First-principles data

[HSE12s] BaSrMg4Ag6 (space group P6/mmm): volume = 24.2 Å³ per atom
[r²SCAN] CsAgTe (space group P6_3/mmc, no. 194): volume = 37.8 Å³ per atom
[r²SCAN] PbSiO3 (lead(II) metasilicate) (space group Pm-3m, no. 221), -4.5% biaxial strain in the (001) plane, other dimensions held (remark: without LO-TO splitting): highest phonon wavenumber at q = 0 (without LO–TO splitting) = 735 1/cm
[r²SCAN] Ni6Ga4AlSi (space group I4/mmm): E_form = -0.42 eV per atom
[PET-OMAD-S (machine-learned potential)] Ti2WAl3 (space group P-3m1, no. 164): G_Hill = 54.98 GPa, Young's modulus (Voigt–Reuss–Hill average) = 144.9 GPa, c11 = 229.4 GPa, c12 = 127.4 GPa, c13 = 37.71 GPa, c33 = 332.4 GPa
[rev-vdW-DF2] ordered GaAs0.6Sb0.4 (space group R3m, no. 160) (remark: doubtful: it includes the strain energy of another functional's geometry): E_form = -0.20 eV per atom
[LDA] Rb2Pt (space group Fm-3m, no. 225): electron effective mass = 0.51 m_0
[r²SCAN] wolframite-type indium orthovanadate (space group P2/c, no. 13) (remark: without LO-TO splitting): highest phonon wavenumber at q = 0 (without LO–TO splitting) = 827 1/cm [measured: InVO4 (Cmcm): highest zone-centre phonon = 918 cm⁻¹ (Raman)]
[MACE-MPA-0 (machine-learned potential)] CuAlSn2O6 (space group R3, no. 146): volume = 11.3 Å³ per atom
[HSE06] NbVPt8 (space group Cmmm), on the lattice of NbVAu8: average DOS within approximately ±0.2 eV of the Fermi level = 0.758 states/eV per atom
[GGA-PBEsol] Ga5N3As2 (space group R3m, no. 160): lowest q = 0 optical phonon frequency ν_opt (minus sign if imaginary) = 43.27 1/cm
[SevenNet-0 (machine-learned potential)] BaSr3Cu2O4Se2 (space group I4mm): G_Hill = 29.66 GPa, Young's modulus (Voigt–Reuss–Hill average) = 77.38 GPa, ω_max(Γ) of the simulation cell = 475.5 1/cm, mixing energy relative to Ba2CuO2Se and Sr2CuO2Se in the P4/mmm structure = 6.262 meV per atom, Poisson's ratio νH in the Hill approximation = 0.304, longitudinal sound velocity vl (polycrystalline) = 4.393 km/s
[r2SCAN+rVV10] MnCo3Ga2 (space group P2/m, no. 10): average DOS within approximately ±0.4 eV of the Fermi level = 0.657 states/eV per atom, near-EF spin polarization = -2.65 %, maximum spin magnetic moment on a single atom = 3.328 μB
[PET-OMAD-S (machine-learned potential)] Ti2TaNb3 (space group Cmmm) (remark: without LO-TO splitting): highest phonon wavenumber at q = 0 (without LO–TO splitting) = 218 1/cm
[GGA-PBEsol] TiIrPt2 (space group P4/mmm): average DOS within approximately ±0.2 eV of the Fermi level = 0.557 states/eV per atom, average vF = 4.122 10⁵ m/s, G_Hill = 157.6 GPa, Young's modulus (Voigt–Reuss–Hill average) = 400.1 GPa, c11 = 447.8 GPa, c12 = 209.7 GPa
[optB88-vdW] Mg6InSn (space group P4/mmm): volume = 22.5 Å³ per atom